At the PET-OMat-S+D3(BJ) (machine-learned potential) level, ordered Mg₀.₇₅Zn₀.₂₅O in No. 123 shows a GH of 109.7 GPa, an E_VRH of 270.1 GPa, a ΔE relative to R3̄m of -0.56 meV per atom, a Hill-averaged Poisson ratio of 0.232, a polycrystalline longitudinal elastic wave velocity vl of 8.431 km s⁻¹ and a speed of sound (shear waves, polycrystal) of 4.983 km s⁻¹.
At the DFT-PBE level, wurtzite InP in P63mc shows a GH of 30.55 GPa, an E_VRH of 78.23 GPa, an elastic modulus C11 of 103.5 GPa, an elastic modulus C12 of 42.23 GPa and an elastic modulus C13 of 31.03 GPa. In the lab, InP (F-43m) shows a shear modulus of 34.3 GPa (isotropic average of measured elastic constants) and a Young's modulus of 89 GPa.
At the PET-OMAD-S+D3(BJ) (machine-learned potential) level, ordered Hf₀.₅Zr₀.₅SnS₄ in No. 156 shows a GH of 27.81 GPa, an E_VRH of 69.10 GPa, an elastic modulus C11 of 136.1 GPa, an elastic modulus C12 of 34.38 GPa, an elastic modulus C13 of 14.73 GPa and an elastic modulus C33 of 52.10 GPa.
According to PET-OMat-S (machine-learned potential), RuNi3Si8 in C2/m has a GH of 41.06 GPa and an E_VRH of 113.4 GPa.
At the PET-MAD-S 1.6 (machine-learned potential) level, TaAl5 in P-3m1 shows a GH of 28.08 GPa, an E_VRH of 77.84 GPa, an elastic modulus C11 of 176.2 GPa, an elastic modulus C12 of 107.0 GPa, an elastic modulus C13 of 70.10 GPa and an elastic modulus C33 of 181.3 GPa.
According to EAM (force field), L12 Co₃Ti has a GH of 56.26 GPa, an E_VRH of 150.6 GPa, an elastic modulus C11 of 192.0 GPa, an elastic modulus C12 of 137.0 GPa, an elastic modulus C44 of 90.52 GPa and a Hill-averaged Poisson ratio of 0.338.
According to PET-OMAD-S (machine-learned potential), N₈Nb₇Zr in No. 12 has a GH of 138.7 GPa, an E_VRH of 359.0 GPa, a Hill-averaged Poisson ratio of 0.294, a polycrystalline longitudinal elastic wave velocity vl of 7.567 km s⁻¹, a speed of sound (shear waves, polycrystal) of 4.088 km s⁻¹ and a Debye temperature from elastic wave velocities of 617.0 K.
According to MACE-MPA-0 (machine-learned potential), ordered Mg₀.₅Zn₀.₅TiO₃ in No. 8 has a GH of 48.67 GPa, an E_VRH of 126.8 GPa, a Hill-averaged Poisson ratio of 0.302, a polycrystalline longitudinal elastic wave velocity vl of 6.647 km s⁻¹, a speed of sound (shear waves, polycrystal) of 3.537 km s⁻¹ and a Debye temperature from elastic wave velocities of 513.8 K.
According to SevenNet-l3i5 (machine-learned potential), YSiGeNbO8 in I-4m2 has a GH of 80.76 GPa, an E_VRH of 212.8 GPa, an elastic modulus C11 of 346.0 GPa, an elastic modulus C12 of 81.72 GPa, an elastic modulus C13 of 130.3 GPa and an elastic modulus C33 of 387.0 GPa.
At the vdW-DF-cx level, AlGa₂Sb₃ in No. 119 shows a GH of 29.17 GPa, an E_VRH of 73.53 GPa, an elastic modulus C11 of 95.70 GPa, an elastic modulus C12 of 20.36 GPa and an elastic modulus C13 of 37.53 GPa.
At the PET-OMAD-S (machine-learned potential) level, zincblende Sn₀.₅Ge₀.₅ shows a GH of 25.38 GPa, an E_VRH of 64.97 GPa, an elastic modulus C11 of 72.35 GPa, an elastic modulus C12 of 37.69 GPa and an elastic modulus C44 of 32.77 GPa.
According to PW91, InN₃Sc₂ in No. 139 has a GH of 123.4 GPa, an E_VRH of 302.7 GPa, an elastic modulus C11 of 370.0 GPa, an elastic modulus C12 of 65.33 GPa and an elastic modulus C13 of 116.9 GPa.